Calculations on monoclinic TaNi₃ with optB88-vdW yield a formation energy of -0.38 eV/atom. Calculations on tetragonal LaAgSb₂ (space group P4/nmm, #129) with rev-vdW-DF2 yield a formation energy of -0.76 eV/atom. With BLYP, we obtain for monoclinic double perovskite strontium yttrium niobate a formation energy of -3.26 eV/atom. Calculations on sinoite (disilicon dinitride oxide) with B3LYP yield a formation energy of -1.74 eV/atom. Experiment gives it a formation enthalpy of -888 kJ/mol (powder, 298.15 K, Knudsen-cell mass spectrometry). Calculations on wurtzite ZnS (space group P63mc) with PBE0 yield a formation energy of -0.98 eV/atom. In experiments on ZnS (F-43m), the formation enthalpy is -205.98 kJ/mol (298 K, more stable of two crystalline forms). With DFT-PBEsol, we obtain for FeSi-type RuGe a formation energy of -0.32 eV/atom. Calculations on tetragonal La₁₀OSe₁₄ (space group I4₁/acd, #142) with HSEsol yield a formation energy of -2.42 eV/atom. With HSE06+D3, we obtain for bixbyite dysprosium(III) oxide a formation energy of -3.81 eV/atom. In experiments on Dy2O3 (Ia-3), the formation enthalpy is -446.8 kcal/mol (body-centred cubic, 298.15 K). Calculations on MoPt2-type VPt₂ with AM05 yield a formation energy of -0.57 eV/atom. In the lab, it shows a formation enthalpy of -111.6 kJ/mol (direct synthesis calorimetry at 1473 K). Calculations on layered perovskite SRO214 (space group I4/mmm, #139) with r2SCAN+rVV10 yield a formation energy of -2.41 eV/atom. Calculations on orthorhombic SrMgSnSe₄ (space group Fdd2, #43) with DFT-PBEsol yield a formation energy of -1.09 eV/atom. Calculations on OsAl2 (space group I4/mmm) with r2SCAN0 yield a formation energy of -0.85 eV/atom. With LAK, we obtain for orthorhombic indium monoiodide (space group Cmcm, #63) a formation energy of -0.66 eV/atom. Experiment gives InI (Cmcm) a formation enthalpy of -27.8 kcal/mol, or -0.603 eV/atom (298 K). Calculations on hexagonal YCo₃B₂ (space group P6/mmm, #191) with revPBE yield a formation energy of -0.47 eV/atom. With revTPSS, we obtain for NaCl-type neodymium(III) nitride a formation energy of -1.43 eV/atom. As measured, it has a formation enthalpy of -1.69 eV/atom (rock salt). Calculations on Na2In2GeS6 (space group Cc) with rVV10 yield a formation energy of -0.78 eV/atom.